Computed values

* Ni7Gd2 [R-3m, #166]: r2SCAN, Reuss's bound at 300 K Reuss bulk modulus K_R at room temperature (r2SCAN) 138.5 GPa
* Sc5Si2Te2 [Cmce, #64]: r2SCAN, Reuss's bound at 300 K Reuss bulk modulus K_R at room temperature (r2SCAN) 70.6 GPa
* CaAs2O6 [P-31m, #162]: r2SCAN, Reuss's bound at 300 K Reuss bulk modulus K_R at room temperature (r2SCAN) 116.1 GPa
* Co4Hf3Si4 [Immm, #71]: r2SCAN, Reuss's bound at 300 K Reuss bulk modulus K_R at room temperature (r2SCAN) 172.5 GPa
* ZrHf2C3 [P-3m1, #164]: r2SCAN, Reuss's bound at 300 K Reuss bulk modulus K_R at room temperature (r2SCAN) 233.5 GPa
* NaGe2N3 [Cmc21, #36]: r2SCAN, Reuss's bound at 300 K Reuss bulk modulus K_R at room temperature (r2SCAN) 147.0 GPa
* Sn2Sr5As6 [Pbam, #55]: r2SCAN+rVV10, Reuss's bound at 300 K Reuss bulk modulus K_R at room temperature (r2SCAN) 42.8 GPa
* FeSi-type osmium monosilicide [P213, #198]: r2SCAN, Reuss's bound at 300 K Reuss bulk modulus K_R at room temperature (r2SCAN) 219.2 GPa
* AlNi2Y2 [Immm, #71]: r2SCAN, Reuss's bound at 300 K Reuss bulk modulus K_R at room temperature (r2SCAN) 90.8 GPa
* SrSmAl3O7 [Cmm2]: r2SCAN, Reuss's bound at 300 K Reuss bulk modulus K_R at room temperature (r2SCAN) 114.8 GPa
* full-Heusler GaFeCo2: r2SCAN, Reuss's bound at 300 K Reuss bulk modulus K_R at room temperature (r2SCAN) 187.3 GPa
* cristobalite-type boron arsenate [I-4, #82]: r2SCAN, Reuss's bound at 300 K Reuss bulk modulus K_R at room temperature (r2SCAN) 53.9 GPa [measured: bulk modulus 49 GPa (powder, high-pressure X-ray diffraction)]
* Hf2ScN3 [P-3m1, #164]: r2SCAN, Reuss's bound at 300 K Reuss bulk modulus K_R at room temperature (r2SCAN) 246.3 GPa
* Nb3Se2 [I4/mmm, #139]: r2SCAN+rVV10, Reuss's bound at 300 K Reuss bulk modulus K_R at room temperature (r2SCAN) 48.6 GPa
* AlInCu2Te4 [I-4, #82]: r2SCAN+rVV10, Reuss's bound at 300 K Reuss bulk modulus K_R at room temperature (r2SCAN) 53.3 GPa
* FeSi-type RuSi [P213]: r2SCAN, Reuss's bound at 300 K Reuss bulk modulus K_R at room temperature (r2SCAN) 215.5 GPa
* TiSc2N3 [I4/mmm, #139]: r2SCAN, Reuss's bound at 300 K Reuss bulk modulus K_R at room temperature (r2SCAN) 224.0 GPa
* CoFe7 [Im-3m, #229]: r2SCAN, Reuss's bound at 300 K Reuss bulk modulus K_R at room temperature (r2SCAN) 179.4 GPa
* FeCrSi2 [P21, #4]: r2SCAN, Reuss's bound at 300 K Reuss bulk modulus K_R at room temperature (r2SCAN) 162.8 GPa
* BaTiSi3O9 [P-6c2]: r2SCAN, Reuss's bound at 300 K Reuss bulk modulus K_R at room temperature (r2SCAN) 116.3 GPa [measured: bulk modulus 117.9 GPa (benitoite, low-pressure hexagonal, single crystal, single-crystal X-ray diffraction compression)]
* YAP (yttrium monoaluminate): r2SCAN, Reuss's bound at 300 K Reuss bulk modulus K_R at room temperature (r2SCAN) 201.0 GPa [measured: bulk modulus 192 GPa (isothermal equation of state from diffraction to 8.8 GPa)]
* Fe8CoZn3O16 [P-4m2, #115]: r2SCAN, Reuss's bound at 300 K Reuss bulk modulus K_R at room temperature (r2SCAN) 176.4 GPa
* Rh2MgP [Pnma, #62]: r2SCAN, Reuss's bound at 300 K Reuss bulk modulus K_R at room temperature (r2SCAN) 149.2 GPa
* Ni4Zr3Si4 [Immm, #71]: r2SCAN, Reuss's bound at 300 K Reuss bulk modulus K_R at room temperature (r2SCAN) 173.2 GPa